| formula | symmetry | system | method | remark | result | experimental value |
|---|---|---|---|---|---|---|
| IrPt intermetallic | P4/mmm, #123 | - | HSE06 | doubtful: it includes the strain energy of another functional's geometry | heat of formation 0.14 eV/atom | - |
| calcium niobium oxide CaNbO3 | Imma, #74 | - | PBEsol | - | mean density of states in a window of roughly ±0.4 eV centred on E_F 0.333 states/eV per atom; G_Hill 74.25 GPa; polycrystalline Young's modulus (Hill) 196.0 GPa; highest Gamma-point phonon wavenumber of the calculated cell 715.5 cm^-1; Voigt-Reuss-Hill Poisson ratio ν_VRH 0.320; polycrystalline longitudinal elastic wave velocity v_l 7.536 km/s | - |
| MgPd5 intermetallic | Cmmm, #65 | under 4.5 GPa pressure | EAM (force field) | - | lowest optical phonon frequency at Γ (imaginary shown as negative) 116.8 cm^-1 | - |
| FrScO2 | P63/mmc | - | HSE06 | - | calculated smallest valence-to-conduction band gap at the same k-point 4.232 eV; harmonic average of the effective mass of holes over crystal directions 0.817 m_0; G_Hill 50.21 GPa; polycrystalline Young's modulus (Hill) 128.9 GPa; elastic stiffness coefficient c11 221.3 GPa; elastic stiffness coefficient c12 76.04 GPa | - |
| CGe3Si2 | Imm2, #44 | under 10 GPa pressure | PBEsol | - | mean density of states in a window of roughly ±0.2 eV centred on E_F 0.058 states/eV per atom | - |
| tin niobium oxide SnNb2O6 | C2/c, #15 | uniaxial [100] strain of -3.6% | r2SCAN | - | static dielectric constant ε_0 70.1 | - |
| BiGaPTl | Cc, #9 | - | LDA | - | cell volume per atom 28.0 Å^3/atom | - |
| β-AsBiO4 | - | -1% isotropic strain within the (110) plane | PET-OMat-S (machine-learned potential) | - | energy relative to the unstrained structure 1.486 meV atom⁻¹; ⟨σ_∥⟩ (tension positive) -1.891 GPa | - |
| AsBaMn2N | I4mm, #107 | - | PBEsol | - | lowest optical phonon frequency at Γ (imaginary shown as negative) 87.25 cm^-1 | - |
| Al4AsPSb2 | R3m, #160 | - | HSE06 | without LO-TO splitting | highest optical phonon frequency at Γ 428 cm^-1 | - |
| hafnium zirconium niobium nitride HfZr3Nb2N6 | P-6m2, #187 | - | HSE06 | - | lowest optical phonon frequency at Γ (imaginary shown as negative) 68.33 cm^-1 | - |
| Ti4TaAg3Al2 | P4mm | on the lattice of Ti4TaRu3Al2 | r2SCAN | - | average nearest-neighbor distance 2.689 Å; mean first-shell distance at the Ag site 2.794 Å | - |
| rock-salt OZn | - | - | PBEsol | - | Voigt-Reuss-Hill Poisson ratio ν_VRH 0.335; polycrystalline longitudinal elastic wave velocity v_l 6.354 km/s; shear sound speed (polycrystalline) 3.164 km/s; Debye temperature from elastic wave velocities 494.6 K | OZn (P63mc): Poisson's ratio = 0.34, Debye temperature = 440 K (calorimetric, adiabatic calorimetry below 20 K); OZn (zincite, P63mc): longitudinal speed of sound = 6.4 km/s, transverse speed of sound = 2.95 km/s |
| Al3In2P2Sb3 | R3m, #160 | under 1 GPa pressure | r2SCAN+SOC | - | cell volume per atom 27.4 Å^3/atom | - |
| barium lead fluoride BaPbF4 | P4/mmm, #123 | - | PBEsol+D3 | without LO-TO splitting | highest optical phonon frequency at Γ 340 cm^-1 | - |
| Al2B3N5 | R3m, #160 | under 20 GPa pressure | SCAN0 | - | calculated smallest valence-to-conduction band gap at the same k-point 6.208 eV | - |